Calculated properties

formula & symmetry & case & functional & remark & result & measured \\
\hline
AuGaO$_{2}$ & P3m1, trigonal & - & DFT (PBE) & doubtful & electronic density of states near the Fermi level (within about 0.2 eV) 0.329 states/eV per atom & - \\
hexagonal La2O3 & P-3m1 & -1.6% biaxial strain in the (0001) plane & DFT (PBE) & - & atomic volume 16.6 Å^3/atom & unstrained La2O3 (Ia-3): volume = 18.62 Å³/atom (diffraction) \\
ordered InP$_{0.5}$Sb$_{0.5}$ & P3m1, trigonal & -3.6% (10$\bar{1}$0) biaxial strain, out-of-plane dimension fixed & DFT (PBEsol) & - & electronic density of states near the Fermi level (within about 0.2 eV) 0.042 states/eV per atom; mean in-plane stress σ$_{∥}$ (positive = tensile) -5.195 GPa & - \\
L12 TiPt$_{3}$ & Pm$\bar{3}$m, cubic & - & DFT-LDA & - & bulk modulus K 284 GPa & - \\
Zn$_{3}$SeTe$_{2}$ & I$\bar{4}$m2, tetragonal & - & DFT (PBEsol) & - & Debye temperature derived from elastic moduli 237.5 K & - \\
Cs$_{3}$ClBr$_{2}$ & P$\bar{6}$m2, hexagonal & - & r2SCAN meta-GGA & doubtful & hole effective mass (harmonic mean over directions) 2.909 m₀ & - \\
TaNbC & P2/m, monoclinic & - & DFT (PBEsol) & - & atomic volume 13.7 Å^3/atom & - \\
Na3Li3Cl4I2 & P2/m & +1.5% biaxial strain in the (100) plane & PET-MAD-S 1.6+D3(BJ) (machine-learned potential) & - & atomic volume 22.5 Å^3/atom & - \\